First-principles data

EAM (force field) gives CoCuNi [I4mm] a cell volume per atom of 11 Å3/atom.
r²SCAN gives copper germanium telluride [Imm2] (uniaxially strained by -1.5% along [001]) a cell volume per atom of 27 Å3/atom.
HSE06 predicts that GePd5Y [P4/mmm] has a cell volume per atom of 17 Å3/atom.
PET-OMat-S (machine-learned potential) gives BiTi2 [I4/mmm] (+3% (100) biaxial strain) a cell volume per atom of 21 Å3/atom.
PBEsol gives HgMg2Se5Zn2 [R3m] (uniaxially strained by +2% along [11-20]) a cell volume per atom of 25 Å3/atom.
PBEsol gives NbSbTi [I4mm] a cell volume per atom of 18 Å3/atom.
PBEsol predicts that CGeZr2 [R3m] has a cell volume per atom of 16 Å3/atom.
HSE06 predicts that AlIn3O6 [P-6m2] (uniaxially strained by +1.6% along [11-20]) has a cell volume per atom of 12 Å3/atom.
HSE06 predicts that Ta4NiIr7 [C2/m] has a cell volume per atom of 15 Å3/atom.
PET-MAD-S 1.6 (machine-learned potential) gives AgBaInSn2 [Imm2] a cell volume per atom of 29 Å3/atom.
r²SCAN predicts that BeK3RbSb2 [R3m] has a cell volume per atom of 42 Å3/atom.
PET-OMat-S (machine-learned potential) predicts that nickelous oxide [R-3m] (uniaxially strained by -1% along [1-100]) has a cell volume per atom of 9 Å3/atom. Experiment gives unstrained NiO (Fm-3m) a volume of 9.08 Å³/atom (diffraction).
PBEsol predicts that Li4CuNCl2 [Immm] has a cell volume per atom of 15 Å3/atom.
PET-OMAD-S (machine-learned potential) predicts that BeCdS2SeZn [P21] has a cell volume per atom of 20 Å3/atom.
r²SCAN gives RuTi2Zn [P4/mmm] a cell volume per atom of 15 Å3/atom.
r²SCAN gives CaGaRh2Si [I4mm] a cell volume per atom of 17 Å3/atom.
LDA gives Pb5S3Se2 [R-3m] (uniaxially strained by -3% along [0001]) a cell volume per atom of 26 Å3/atom.
MACE-MPA-0 (machine-learned potential) gives GeN2OSi [P1] a cell volume per atom of 13 Å3/atom.
LDA predicts that tetradymite (Bi2STe2) has a cell volume per atom of 30 Å3/atom. Experimentally, it has a volume of 32.29 Å³/atom (diffraction).
LDA predicts that Ba2Hf3S8 [C2/m] has a cell volume per atom of 26 Å3/atom.
PBEsol predicts that CoS2Ti [P-31m] (remark: doubtful) has a cell volume per atom of 14 Å3/atom.
r²SCAN gives Ca3Mg2Cu2As4 [P-3m1] a cell volume per atom of 21 Å3/atom.
LDA gives BaMnRhP2 [I-4m2] a cell volume per atom of 18 Å3/atom.
r²SCAN gives CsI6RbZn2 [Cm] a cell volume per atom of 45 Å3/atom.